Calculated properties

rhombohedral YOF / DFT-PBE / theoretical smallest direct gap 5.017 eV; vs experiment: band gap = 7.2 eV (powder)
CdCSe3 (R-3c) / DFT-PBEsol / energy of formation 0.27 eV/atom
delafossite CuGaO<sub>2</sub> (R-3m), (0001)-plane biaxial strain: +2% / DFT-PBEsol (remark: doubtful) / mean lattice thermal conductivity at 300 K 21.75 W/(m K) / lattice thermal conductivity across the c axis at 300 K 15.80 W/(m K) / lattice thermal conductivity along the c axis at 300 K 33.67 W/(m K) / mean lattice thermal conductivity at 300 K with a single isotope of each element 22.12 W/(m K)
SrCa<sub>3</sub>Te<sub>4</sub> (Pm-3m) / PET-OMAD-S (machine-learned potential) / energy of formation -1.67 eV/atom
L12 Pt3Zn (Pm-3m) / PET-OMat-S (machine-learned potential) / volume 15.1 Å³/atom; vs experiment: volume = 14.75 Å³/atom (diffraction)
ZnGeN2 (R-3m), +1.2% biaxial strain in the (0001) plane / RPBE / hole mass (harmonic mean over directions) 0.660 m_e / energy relative to the unstrained cell 3.960 meV/atom / mean in-plane stress, positive in tension 5.276 GPa
calcite-type ScBO<sub>3</sub> / DFT-PBEsol / elastic Debye temperature 746.4 K
Al<sub>4</sub>Sb<sub>3</sub>As (R3m) / DFT-PBEsol (remark: without LO-TO splitting) / top optical phonon 353 cm-1